BaLaBS4 (C2/m) | SCAN (remark: doubtful: it includes the strain energy of another functional's geometry) | enthalpy of formation -1.9 eV atom⁻¹
MgHgS2 (P-4m2), -3% uniaxial strain along [100] | r²SCAN | c 5.843 Å | D_calc 4.989 g/cm3 | average nearest-neighbour interatomic distance 2.470 Å | minimum distance from S to its nearest neighbors 2.437 Å | distance from sulfur to the furthest atom in its first coordination sphere 2.565 Å | mean strain normal to the load axis 1.111 %
InLi2RbBr6 (R-3) | DD-r2SCANH | computed band gap E_g 5.9 eV
Al4CO4 (I-4) | SevenNet-l3i5+D3(BJ) (machine-learned potential) | incompressibility 124 GPa
AlGa2ScN4 (P-4m2), (110) in-plane biaxial strain of -1% | LDA | computed lowest direct band-gap energy E_dir 2.575 eV
AlRu (R-3m) | LDA | volume per atom 13 Å^3/atom [expt.: AlRu (Pm-3m): volume 13.39 Å³/atom (diffraction)]
Ta2V2W3 (R-3m) | SevenNet-0 (machine-learned potential) | shear modulus (VRH average) 47.90 GPa | Hill-averaged Young's modulus 135.1 GPa | second-order elastic constant C11 308.5 GPa | second-order elastic constant C12 214.2 GPa | second-order elastic constant C13 215.4 GPa | second-order elastic constant C33 346.0 GPa
SrNiGe3 (Fmm2) | HSE12s | density of states N(E) averaged over approximately E_F ± 0.4 eV 0.273 states/eV per atom
AuTi4AsN2 (P-6m2) | GGA-PBEsol (remark: without LO-TO splitting) | maximum zone-center phonon frequency (no LO-TO splitting) 579 1/cm
CdSr2Sb2 (Cmc21), +0.5% [001] uniaxial strain | AM05 | volume per atom 33 Å^3/atom
rhombohedral MoS2, at 2 GPa | GFN1-xTB (tight binding) (remark: doubtful: it relaxed to a cell whose proportions differ from the given one's by over 8%; without LO-TO splitting) | maximum zone-center phonon frequency (no LO-TO splitting) 410 1/cm [expt.: MoS2 (P63/mmc) at ambient pressure: highest zone-centre phonon 470 cm⁻¹ (300 K, infrared reflectivity)]
TiSiO4 (C2221) | LDA | computed band gap E_g 3.9 eV
GaPt5 (Cmmm) | WC | density of states N(E) averaged over approximately E_F ± 0.2 eV 0.870 states/eV per atom
Mo5Ti3 (P-4m2) | MS0 | density of states N(E) averaged over approximately E_F ± 0.2 eV 1.142 states/eV per atom
PbZr3Sr4O12 (Im-3m) | WC | computed band gap E_g 2.8 eV
Cu8PtNi (P4/m), (001) in-plane biaxial strain of -0.8% | r²SCAN (remark: without LO-TO splitting) | maximum zone-center phonon frequency (no LO-TO splitting) 250 1/cm
Ba4MgTe5 (R-3m) | r²SCAN | reciprocal of the direction-averaged inverse hole effective mass 0.530 m0
Li2KRbSe2 (P4mm) | LDA | enthalpy of formation -1.3 eV atom⁻¹
BaGeF6 (R-3) | PET-MAD-S 1.6 (machine-learned potential) | volume per atom 15 Å^3/atom [expt.: BaGeF6 (R-3m): volume 13.63 Å³/atom (diffraction)]
MgNaBN2 (I-4m2) | PET-OMAD-S (machine-learned potential) (remark: without LO-TO splitting) | maximum zone-center phonon frequency (no LO-TO splitting) 1673 1/cm
Ni2Y2Te (P-6m2) | AM05 | density of states N(E) averaged over approximately E_F ± 0.2 eV 1.199 states/eV per atom
VTiZrO (Immm) | GGA-PBEsol | density of states N(E) averaged over approximately E_F ± 0.4 eV 0.839 states/eV per atom | shear modulus (VRH average) 43.82 GPa | Hill-averaged Young's modulus 121.1 GPa | highest zone-center phonon frequency of the computed cell 531.5 1/cm | enthalpy of mixing ΔH_mix from the Cmmm end members ZrTi2O and ZrV2O -2.429 meV per atom | Hill-averaged Poisson ratio 0.382
Rh5Ti (Cmmm), +1% [001] uniaxial strain | HSE | density of states N(E) averaged over approximately E_F ± 0.2 eV 0.658 states/eV per atom | ΔE vs. the undeformed cell 1.249 meV per atom | uniaxial stress σ (positive in tension) 2.932 GPa
Bi2OS2 (P4/nmm), +1% biaxial strain in the (001) plane | rVV10 (remark: without LO-TO splitting) | maximum zone-center phonon frequency (no LO-TO splitting) 438 1/cm
GaFe (Cmcm) | LDA (remark: not the ground state) | net spin moment 0.7 μ_B/atom
Pb2CsF5 (I4/mmm), +0.8% [100] uniaxial strain | WC | ΔE vs. the undeformed cell 0.230 meV per atom | uniaxial stress σ (positive in tension) 0.525 GPa
M-TaYO4 | MACE-MPA-0 (machine-learned potential) | volume per atom 13 Å^3/atom [expt.: TaYO4 (P2/c): volume 12.22 Å³/atom (diffraction)]
Mo2SSe2Te (P3m1) | r²SCAN | density of states N(E) averaged over approximately E_F ± 0.2 eV 0.382 states/eV per atom
ThCd2S4 (Cmmm) | MGGAC | electron effective mass 0.26 m0
Rb2CdZnF6 (Fm-3m) | MS2 | enthalpy of formation -2.4 eV atom⁻¹
ScRbTe2 (R-3m), +0.5% [1-100] uniaxial strain | GGA-PBEsol (remark: doubtful) | static relative permittivity 16
ZrHfLa2O7 (Cm), at 5 GPa | PET-MAD-S 1.6 (machine-learned potential) | volume per atom 13 Å^3/atom